First-principles data

- α-PbO2-type SnO₂ in No. 60: PW91 computed band gap 0.97 eV [experiment: SnO2 (Pbcn): band gap 3.74 eV (film, optical transmission)]